First-principles data

## KNaTiBr₆ [P312]
r2SCAN+rVV10 results
electrons per atom (filled shells, K 3p): 6.0
band centre from the valence band top (filled shells, K 3p): -11.87 eV
electrons per atom (filled shells, Ti 3d): 2.5
electrons per atom (filled shells, Br 4p): 5.5
band centre from the valence band top (filled shells, Br 4p): -1.31 eV

## KZrTe2 [R3m]
r2SCAN+rVV10 results
volume: 31 Å³/atom

## NaAgF₆ [R-3]
r²SCAN results
distance to the next valence band: 0.02 eV

## BaAuSn₄ [Cmcm]
r²SCAN results
nearest neighbours (Au–Sn): 2.81 Å
nearest neighbours (Sn–Sn): 3.19 Å
nearest neighbours (Ba–Sn): 3.53 Å

## YFe2Ga [Pmma]
r²SCAN results
magnetisation: 0.73 T
spin polarisation at Fermi level: -13 %

## Y₂CClF [P3m1]
r2SCAN+rVV10 results
electron density of states mass: 1.8 m_e
effective density of conduction states at 300 K: 6.3e+19 per cm³
distance to the next conduction band: 2.77 eV
hole mass: 3.8 m_e
hole density of states mass: 9.9 m_e
effective density of valence states at 300 K: 7.8e+20 per cm³

## Na₂Ca₂NpO₆ [C2/m]
r²SCAN results
site moments (Np): 1.01 μB

## BaMgSnTe₃ [P2₁/m]
r2SCAN+rVV10 results
band centre from the valence band top (filled shells, Te 5s): -10.68 eV
electrons per atom (filled shells, Te 5p): 5.0
band centre from the valence band top (filled shells, Te 5p): -2.13 eV

## La₆SbSe₃S₂ [C2/m]
r2SCAN+rVV10 results
plasma frequency: 3.51 eV
rms Fermi velocity: 5.09 ×10⁵ m/s
resistivity times mean free path: 21.7 ×10⁻¹⁶ Ω m²
lowest plasma frequency: 3.09 eV
highest plasma frequency: 3.78 eV
resistivity times mean free path along best axis: 18.8 ×10⁻¹⁶ Ω m²

## C₁₀H₁₂Br₄O [P2₁]
r2SCAN+rVV10 results
electron mass (along b): 0.87 m_e

## C₅H₆N₄O [P2₁/c]
r2SCAN+rVV10 results
energy above hull: 282 meV/atom
cohesive energy: 4.74 eV/atom
density: 1.63 g/cm³

## BaMg5Ge2 [Immm]
r²SCAN results
interband ε2 (0.5 eV): 27
interband ε2 (0.75 eV): 25
interband ε2 (1 eV): 27
interband ε2 (1.25 eV): 22
interband ε2 (1.5 eV): 23
interband ε2 (2 eV): 25

## Pt₃AlB [R-3c]
r²SCAN results
colour CIELAB (L*): 76
colour CIELAB (a*): -1
colour CIELAB (b*): -1
colour CIELAB (C*): 1

## LiMoCl6 [P1]
r2SCAN+U+rVV10 results
mean Bader charge (Li): 0.91 e
mean Bader charge (Mo): 2.16 e
mean Bader charge (Cl): -0.51 e

## ZrV [P4/nmm]
r²SCAN results
formation energy: 0.1 eV/atom

## YbCN₃H₃ [P6₃/m]
r²SCAN results
volume: 10 Å³/atom
expt.: volume = 9.99 Å³/atom (293 K, diffraction)

## La2Ni2Al [P4/mbm]
r²SCAN results
electrons per atom (filled shells, La 5d): 2.4
band centre from the Fermi level (filled shells, La 5d): -2.19 eV
electrons per atom (filled shells, La 4f): 0.2
band centre from the Fermi level (filled shells, La 4f): -1.43 eV
electrons per atom (filled shells, Ni 3d): 8.9
band centre from the Fermi level (filled shells, Ni 3d): -1.78 eV

## Y₅Ru₄Ag [P4/mmm]
r²SCAN results
plasma frequency: 4.86 eV
rms Fermi velocity: 6.21 ×10⁵ m/s
resistivity times mean free path: 13.6 ×10⁻¹⁶ Ω m²
lowest plasma frequency: 4.59 eV
highest plasma frequency: 5.35 eV
resistivity times mean free path along best axis: 12.1 ×10⁻¹⁶ Ω m²

## Y2IrAgGa4 [Amm2]
r²SCAN results
states at the Fermi level per eV per atom of its element (Y 4d): 0.61
states at the Fermi level per eV per atom of its element (Ir 5d): 0.44
states at the Fermi level per eV per atom of its element (Ag 4d): 0.059
states at the Fermi level per eV per atom of its element (Ga 4s): 0.024
states at the Fermi level per eV per atom of its element (Ga 4p): 0.26

## Y₂RuPt₃Al₄ [P-4m2]
r²SCAN results
formation energy: -1.1 eV/atom

## Sr₂Ir₂Ga₂B [C2/m], recoil-free γ-ray resonance absorption by iridium-193
r²SCAN results
isomer shift against Ir metal (Ir): 0.80 mm/s

## CaPtF₆ [R-3]
r²SCAN results
cohesive energy with spin-orbit coupling: 4.17 eV/atom

## CrMoO₄ [Cmmm]
r2SCAN+U shifted to the HSE06 gap results
refractive index at 589 nm (along a): 3.15
refractive index at 589 nm (along b): 2.59
refractive index at 589 nm (along c): 2.72

## KTlCeBr₆ [P4₂nm]
r2SCAN+rVV10 results
volume: 40 Å³/atom